DFT results

[r²SCAN] NaNpTiO5 (space group C2/c, #15): effective density of valence states at 300 K = 4.6e+20 per cm³, distance to the next valence band of its spin = 0.00 eV, distance to the valence top of the other spin = 1.87 eV
[HSE] Sr2FeWO6 (space group P-1, #2): sizes of the largest moments within atomic spheres (Fe) = 3.49 μB; vs experiment: Sr2FeWO6 (P21/c): ordered moment 3.86 μB (for Fe, 10 K, neutron powder diffraction)
[r²SCAN] Y2Ni2Au (space group P4/mbm, #127): interband ε2 (0.5 eV) = 70, interband ε2 (0.75 eV) = 44, interband ε2 (1 eV) = 31, interband ε2 (1.25 eV) = 26, interband ε2 (1.5 eV) = 25, interband ε2 (2 eV) = 19
[r²SCAN] ordered Ba0.5Ca0.5BeBO3F (space group P-3c1, #165): mean electron mass = 0.59 m_e
[r²SCAN] La6In2Sb (space group P-62m, #189): Curie Weiss temperature = 629 K
[r²SCAN] La2Pt2GeAs (space group P-6m2, #187): states at Fermi level with spin-orbit coupling = 0.49 per eV per atom
[r2SCAN+U] Fe2GeO5 (space group Cmcm, #63): hole mass (along a) = 1.5 m_e, hole mass (along b) = 3.7 m_e, hole mass (along c) = 8.3 m_e
[r²SCAN] Zr4Ga2CN (space group P-3m1, #164): energy of formation = -1.05 eV/atom
[r²SCAN] NbMoIr2 (space group P4/mmm, #123): mean Bader charge (Nb) = 1.35 e, mean Bader charge (Mo) = 0.70 e, mean Bader charge (Ir) = -1.03 e
[r²SCAN] VCr2B2 (space group P4/mbm, #127): elastic constant (C11) = 609 GPa, elastic constant (C12) = 162 GPa, elastic constant (C13) = 150 GPa, elastic constant (C33) = 572 GPa, elastic constant (C44) = 217 GPa, elastic constant (C66) = 190 GPa
[r²SCAN] Ir2CoSi (space group Cmcm): shear modulus = 109 GPa, Young's modulus = 285 GPa, Poisson ratio = 0.31, density = 15.1 g/cm³, hydrostatic bulk modulus = 248 GPa, universal anisotropy index = 0.33
[r2SCAN+U] Bi2MnGaO6 (space group P1): gap slope with pressure = -16.8 meV/GPa, calculated gap slope with log volume = 1.59 eV, calculated least direct gap slope with log volume = 0.43 eV, log moment slope with log volume = 0.13, hydrostatic bulk modulus = 94.4 GPa